| formula | symmetry | system | functional | remark | result | expt. |
|---|---|---|---|---|---|---|
| tetragonal rutile SnO₂ | - | - | PBE+D3 | without LO-TO splitting | highest zone-center phonon frequency 726 cm⁻¹ | highest zone-centre phonon 779.2 cm⁻¹ (rutile, powder, Raman) |
| KY(TeO₃)₂ | Pnma | - | revPBE+D3 | - | computed least direct gap 2.97 eV | - |
| L21 Cu₂NiSn | - | - | BEEF-vdW, with its ensemble's spread | - | formation energy 0.05 eV per atom | Cu2NiSn (alloy, Fm-3m): formation enthalpy -56.39 kJ/mol (298 K, tin solution drop calorimetry) |
| half-Heusler HfPdSn | F-43m | - | DFT-PBE | - | volume 21.5 Å³ per atom | volume 20.83 Å³/atom (diffraction) |
| B2 RhGa | Pm-3m | - | PBE+D3 | - | lattice constant a 3.002 Å | a = 3.01 Å (CsCl type) |
| scheelite-type EuWO₄ | - | - | DFT-HSE06 | of the electrons alone, at long wavelengths | refractive index 1.92; birefringence 0.0145 | - |
| wurtzite GaN | P6₃mc | - | MS2 | - | volume 11.4 Å³ per atom | volume 11.52 Å³/atom (diffraction) |
| Yb | Fm3̄m | - | r²SCAN+D4 | - | longitudinal speed of sound 2.11 km/s; transverse speed of sound 1.18 km/s; Debye temperature 106 K | Yb (fcc, Fm-3m): longitudinal speed of sound 1820 m/s; Yb (phase not stated): Debye temperature 120 K (low temperature limit) |
| rock-salt LiCl | Fm-3m | - | optB86b-vdW | - | longitudinal speed of sound 5.61 km/s; transverse speed of sound 3.37 km/s; Debye temperature 435 K | longitudinal speed of sound 5.26 km/s (NaCl structure, polycrystal, derived from elastic constants and density, VRH average), transverse speed of sound 3.06 km/s (at 298 K), Debye temperature 422 K (calorimetric, limit T to 0 K) |
| ScCu2 | I4/mmm | - | DFT-PBEsol | - | lattice constant a 3.253 Å; lattice constant c 8.247 Å | - |
| C15 ZrV₂ | Fd3̄m | - | optB86b-vdW | - | spin moment of V 0.00 μB | - |
| CsCl-type CsI | Pm-3m | - | optB88-vdW | - | formation energy -1.68 eV per atom | formation enthalpy -83.9 kcal/mol (298 K) |
| NaCl-type SmS | - | 4f electrons in the valence | DFT (LDA) | - | formation energy -2.33 eV per atom | formation enthalpy -103.2 kcal/mol (298 K) |
| HfB₂O₅ | P2₁/c | - | vdW-DF2 | - | lattice constant a 4.474 Å; lattice constant b 7.039 Å; lattice constant c 9.135 Å; cell angle β 90.75 degrees | a = 4.384, b = 6.905, c = 8.973 Å (X-ray diffraction, on the paper's own axes) |
| Ru₂TiGe | Fm3̄m | - | BEEF-vdW, with its ensemble's spread | - | formation energy -0.69 eV per atom | - |
| Al₂W₃O₁₂ | Pbcn | - | PBE0 | - | highest phonon at Γ with LO-TO splitting 1081 cm⁻¹ | - |
| cohenite (Fe₃C) | - | - | HSE06+D3 | - | net magnetic moment 2.05 μB per atom | saturation moment per atom 1.2 μB (cementite, 291 K, average per Fe atom at 18 C) |
| Sr | Fm3̄m | - | MS2 | - | volume 54.2 Å³ per atom | volume 56.32 Å³/atom (diffraction) |
| bütschliite K₂Ca(CO₃)₂ | - | - | PBE+D3 | - | elastic constant C33 50.7 GPa; elastic constant C44 12.9 GPa; elastic constant C66 40.9 GPa | - |
| BaTi₄O₉ | Pmmn | - | BLYP | - | computed least direct gap 2.92 eV | - |
| PrRu4P12 | Im-3 | - | DFT-PBE | - | elastic constant C33 294 GPa; elastic constant C44 102 GPa; elastic constant C66 102 GPa | - |
| CdI2-type CoBr₂ | - | - | r²SCANh | - | bulk modulus 17 GPa | bulk modulus 24.9 GPa |
| scheelite-type PbWO4 | I41/a | - | AM05 | - | elastic constant C33 89.3 GPa; elastic constant C44 22.3 GPa; elastic constant C66 36.6 GPa | - |
| rocksalt NaF | - | - | r²SCANh | - | Debye temperature 508 K | Debye temperature 492 K (from elastic constants at 4.2 K) |
| CsNbB₂O₆ | Pmn2₁ | on the r2SCAN structure | DD-r²SCANH with spin-orbit coupling | - | computed band gap 6.43 eV | - |
| HoPO₄ | I4₁/amd | - | r²SCANh | the highest of several in any direction | LO phonon at Γ 1208 cm⁻¹ | - |
| tetragonal BiOI | P4/nmm | - | vdW-DF3-opt2 | without LO-TO splitting | highest zone-center phonon frequency 425 cm⁻¹ | - |
| NdVO₄ | I4₁/amd | - | DFT (LDA) | the highest of several in any direction | LO phonon at Γ 961 cm⁻¹ | - |
| CsTbCdSe3 | Cmcm | - | HSE06+D3 | 4f levels left out | computed band gap 3.02 eV | band gap 2.67 eV (single crystal, (010) face) |
| LiNO₃ | R3̄c | - | r²SCAN+D3 | - | computed least direct gap 4.04 eV | - |
| perovskite YbFeO₃ | - | - | PBE+D3 | - | volume 10.6 Å³ per atom | volume 11.01 Å³/atom (diffraction) |
| Ti₂AlC MAX phase | P6₃/mmc | - | MS2 | - | volume 13.8 Å³ per atom | - |